First-principles data

We ran DFT-r2SCAN on TaSi₃C₄ (No. 38) (pressure: 3 GPa) and found that its cell volume per atom is 11 A^3/atom. Experimentally, As2Te3 (C2/m) has a band gap of 0.43 eV. When As₂Te₃ (No. 167) is calculated with WC, the theoretical band gap is 0.0 eV. When ZrNb₂MoSi₄ (No. 166) is calculated with DFT-r2SCAN, the mass density is 5.854 g/cc, the average nearest-neighbor distance is 2.561 angstrom, the unit-cell parameter a is 3.699 angstrom, the c-axis lattice parameter is 34.86 angstrom and the average distance from the Si site to its 6 nearest neighbors is 2.585 angstrom. We ran DFT-r2SCAN on KAlSe₂ (No. 140) ((001) in-plane biaxial strain of -1.2%) and found that its strong-absorption edge at α = 10 × 10⁴ cm⁻¹ is 4.335 eV, its spectral reflectance at 589 nm is 15.70 %, its refractive index at 589 nm is 2.312, its k at 589 nm is 0.000, its refractive index at 193 nm is 2.706 and its k at 193 nm is 1.986. When Cu2Ga2SeTe3 (Amm2) is calculated with DFT-PBEsol (remark: doubtful: it relaxed to a cell whose proportions differ from the given one's by over 8%), the near-Fermi-level density of states (DOS, window half-width ≈ 0.4 eV) is 0.202 states/eV per atom and the E − E(C2 ordering) is 57.66 meV atom⁻¹. When BaMn₂NP (No. 63) is calculated with MACE-MPA-0 (machine-learned potential) (remark: not the ground state), the ΔHf is -0.5 eV/atom. When CoIr₄Zn (No. 123) (same cell size and shape as CoPt₄Zn) is calculated with vdW-DF2, the net magnetization is 0.2 μ_B/atom. We ran DFT-HSE06 on Al₄SnSb₂Se (No. 121) (same cell size and shape as Ga₄SnSb₂Se) and found that its theoretical band gap is 1.5 eV. We ran DFT-r2SCAN on hexagonal close-packed Lu (+1.5% strain along [11-20], no Poisson relaxation) (remark: without LO-TO splitting) and found that its maximum zone-center phonon frequency (no LO-TO splitting) is 127 cm^-1. When Ba₆InAu (No. 139) is calculated with r2SCAN-L, the near-Fermi-level density of states (DOS, window half-width ≈ 0.2 eV) is 1.042 states/eV per atom. When RhSn₂ (No. 64) ((010) in-plane biaxial strain of +2%) is calculated with TM, the near-Fermi-level density of states (DOS, window half-width ≈ 0.4 eV) is 0.388 states/eV per atom. We ran SCAN+rVV10 on ordered Zn₀.₅Cd₀.₅GePAs (No. 5) (shear strain of +4.5% between the [010] and [100] directions) and found that its theoretical minimum direct energy gap is 0.515 eV. We ran HISS on LaMnSbO6 (P312) (at 9 GPa) and found that its largest local magnetic moment (spin contribution) is 2.752 μB. We ran DFT-r2SCAN on TiNi₂Pt (No. 123) ((001) in-plane biaxial strain of +1.5%) and found that its unit-cell parameter a is 3.766 angstrom, its c-axis lattice parameter is 3.636 angstrom, its mass density is 11.60 g/cc, its average nearest-neighbor distance is 2.618 angstrom, its minimum first-shell distance around Ti is 2.618 angstrom and its longest center-to-vertex distance in the Ti coordination polyhedron is 2.663 angstrom. We ran DD-PBE0 on CaGeTe₂ (No. 227) and found that its theoretical band gap is 2.1 eV. We ran r2SCAN+D3(BJ) on Sb₄O₂S₂TeSe (No. 2) (ordered P-1 structure with 100% unlike-atom pairs) and found that its mass density is 5.530 g/cc, its average nearest-neighbor distance is 2.332 angstrom, its unit-cell parameter a is 6.116 angstrom, its b-axis length is 8.184 angstrom and its c-axis lattice parameter is 10.78 angstrom.